Simulation summary

Within DFT-LDA, a slab cut parallel to the (111) plane of MgAg3 (about 7 Å thick, with Ti for the outermost Mg) is found to have a net moment of 0.30 μB/atom.
Ga2AlAsSb2(11-20) surface in #156 (6.4 Å film) was studied in DFT (PBEsol), where its ionization energy equals 4.87 eV.
Within MACE-MPA-0 (machine-learned potential), titanium-site tantalum (TaTi) in TiCuAl4 in #129 (1 in 4) is found to have a substitution energy of 0.32 eV.
A 2D form of ScGe2SbSe5 in #156 (1 layer) was studied in rev-vdW-DF2, where its mean distance to the nearest neighbour equals 2.759 Å, its height between the outermost atoms equals 13.13 Å and its lattice constant a equals 3.966 Å.
Zn3SSe2 in #146 was studied in PBE+D3 (remark: doubtful: it includes the strain energy of another functional's geometry), where its energy of formation equals -0.78 eV/atom.
Within MACE-MPA-0 (machine-learned potential), NaGaSSe in #156 is found to have an elastic constant C44 of 19.07 GPa, a Poisson's ratio (Hill average) of 0.315, a longitudinal speed of sound in a polycrystal of 4.162 km/s, a transverse speed of sound in a polycrystal of 2.162 km/s and an elastic Debye temperature of 263.4 K.
Within MACE-MPA-0 (machine-learned potential), a neutral sulfur monovacancy (VS) in SnSeS in #74 (24-atom cell, from the pure elements) (remark: doubtful) is found to have a defect formation energy of 1.08 eV.
Within DFT (PBE), a neutral Bi vacancy (site 2 of 3) in Bi4O4Cl3Br in Amm2 (24-atom cell) is found to have a mean outward shift of the defect site's first shell of neighbours of 0.224 Å and a largest shift of a host atom of 0.332 Å.
Within DFT (PBE), ordered Sn0.25Si0.25Ge0.5(11-20) surface in #160 (4.2 Å film, hydrogen-capped) is found to have a surface energy relative to the bulk and H2 molecules of 0.253 J/m².
Within HSE06@PBE, In3AlGa2P3As3(10-10) surface in #157 (18.5 Å film) is found to have an electron affinity of 3.84 eV.
Ge substituting for In in alpha′-Ag3In in Pm-3m (1 in 8) was studied in DFT (PBEsol), where its substitution energy equals 0.63 eV.
A neutral zinc monovacancy (VZn) in zinc silicate-II (28-atom cell) was studied in PBE+D3(BJ), where its net spin moment of the cell equals 2 μB and its largest spin moment on one atom equals 0.182 μB.
Platinum-site lead (PbPt) in Fe6PtPd in #123 (1 in 4) was studied in DFT (PBE), where its density of states within about 0.4 eV of the Fermi level equals 1.056 states/eV per atom, its spin polarisation near the Fermi level equals -59.25 % and its largest spin moment on one atom equals 2.677 μB.
Within HSE06@PBE, SnGe2O6 in #5 is found to have a calculated band gap of 4.46 eV.
CoCu(11-20) surface in #187 (6.1 Å film) was studied in DFT (PBE) (remark: doubtful: it includes the strain energy of another functional's geometry), where its surface energy equals 2.42 J/m2.
Within r2SCAN meta-GGA, SnGeSi4(11-20) surface in #156 (8.1 Å film, hydrogen-capped) is found to have an ionization energy of 4.79 eV.
Within PBE+D4, ordered Mg0.5Cd0.5Te(11-20) surface in #160 (6.9 Å film) is found to have an ionization energy of 5.43 eV.
Silicon-site aluminum (AlSi) (site 1 of 3) in ordered Sn0.25Ge0.125Si0.625 in #8 (5% Al) was studied in DFT (PBEsol), where its lattice constant a equals 8.101 Å, its lattice constant b equals 8.143 Å, its lattice constant c equals 5.746 Å, its mean distance from the doped site to its 4 nearest neighbours equals 2.508 Å and its change in volume per atom equals 0.658 %.
A sheet of BiTeCl in P63mc (2 layers) was studied in r2SCAN+D3(BJ), where its mean electron mass equals 0.18 m_e.
Germanium-site arsenic (AsGe) in ordered PtGe0.5Si0.5 in #11 (25% As) was studied in DFT (PBE), where its density of states within about 0.4 eV of the Fermi level equals 0.325 states/eV per atom.
The (100) surface of HfO2 in P42/nmc (5.4 Å film) was studied in DFT (PBEsol), where its ionization energy equals 4.84 eV.
Cs2RbTaO8 in #121 was studied in MACE-MPA-0 (machine-learned potential), where its volume equals 19.5 Å³/atom.
ordered In0.25Ga0.75P(11-20) surface in #156 (4.0 Å film) was studied in HSE06@PBE, where its electron affinity equals 3.53 eV.
Within PET-OMAD-S+D3(BJ) (machine-learned potential), beta-Si3N4 in P63/m is found to have a volume of 10.4 Å³/atom. As measured, it has a volume of 10.39 Å³/atom (150 K, diffraction).